Calculated properties

Ga4PAs2Sb (space group #121) / PBE+D3(BJ) / cell volume per atom 23.7 Å^3/atom
ZrAu2 (space group #139) / GGA-PBEsol / E_form -0.64 eV per atom
YLuO3 (space group #156), +2.4% biaxial strain in the (0001) plane / GGA-PBE / E_strain 12.91 meV atom⁻¹ / average in-plane normal stress (+ tensile, − compressive) 6.408 GPa
ordered InP0.5As0.5 (space group #6), Pm order with 44% unlike pairs / GFN1-xTB (tight binding) / GH 18.61 GPa / isotropic Young's modulus in the Voigt–Reuss–Hill (VRH) scheme 50.61 GPa / Poisson's ratio νH in the Hill approximation 0.359 / Vickers hardness (empirical model) 2.810 GPa / longitudinal acoustic velocity (polycrystalline average) 4.075 km s⁻¹ / aggregate shear-wave velocity VS 1.908 km s⁻¹
HoAgS2 (space group #141) / r²SCAN / largest atomic spin magnetic moment 3.875 μ_B
ordered Sn0.5Si0.5O2 (space group #216) / GGA-PBEsol (remark: without LO-TO splitting) / highest Γ-point phonon frequency 1080 cm^-1
Cu3AgBr4 (space group P-43m) / GFN1-xTB (tight binding) / cell volume per atom 26.1 Å^3/atom
NaBiTi2O6 (space group #146) / DFT-LDA / computed E_gap 2.64 eV [lab value: Bi0.5Na0.5TiO3 (rhombohedral perovskite, R3c): band gap = 3.3 eV]
Pt6ZnSi (space group #123) / GGA-PBE / calculated density 17.52 g/cm^3 / average nearest-neighbor distance ⟨dNN⟩ 2.751 Å / lattice parameter a 5.534 Å / cell length c 3.912 Å / ⟨dNN⟩ (Si site, 12-fold coordination) 2.758 Å
Cd2STe (space group P-4m2) / HSE / computed E_gap 1.43 eV
WMoO6 (space group Amm2) / GGA-PBEsol (remark: doubtful) / average nearest-neighbor distance ⟨dNN⟩ 1.796 Å / shortest W nearest-neighbour distance 1.793 Å / distance from W to its farthest first-shell neighbor 2.101 Å
ordered CuCl0.5Br0.5 (space group #156) / GGA-PBE / E_form -0.36 eV per atom
ordered Ge2.5Si0.5N4 (space group #166) / PET-MAD-S 1.6+D3(BJ) (machine-learned potential) / GH 185.2 GPa / isotropic Young's modulus in the Voigt–Reuss–Hill (VRH) scheme 446.2 GPa / elastic stiffness constant C11 543.7 GPa / elastic stiffness constant C12 133.1 GPa / elastic stiffness constant C13 83.48 GPa / elastic stiffness constant C33 579.8 GPa
TaNbAsP (space group #44), +0.5% biaxial strain in the (100) plane / GGA-PBEsol / computed E_gap 0.00 eV
TiCu (space group C2/m) / SevenNet-0 (machine-learned potential) / GH 21.55 GPa / isotropic Young's modulus in the Voigt–Reuss–Hill (VRH) scheme 60.88 GPa / Poisson's ratio νH in the Hill approximation 0.412 / longitudinal acoustic velocity (polycrystalline average) 4.791 km s⁻¹ / aggregate shear-wave velocity VS 1.849 km s⁻¹ / θD^el 254.9 K [lab value: Cu0.5Ti0.5 (alloy, amorphous): Debye temperature = 326 K (calorimetric, melt-spun ribbon, from low-temperature T^3 term, pulse calorimetry); TiCu (amorphous): Young's modulus = 98.6 GPa, Poisson's ratio = 0.36 (293 K)]
rutile TiO2 (space group P42/mnm), +3.6% shear strain between [110] and [001] / GFN1-xTB (tight binding) (remark: without LO-TO splitting) / highest Γ-point phonon frequency 671 cm^-1 [lab value: unstrained TiO2 (rutile, P42/mnm): highest zone-centre phonon = 826 cm⁻¹ (Raman-active B2g mode)]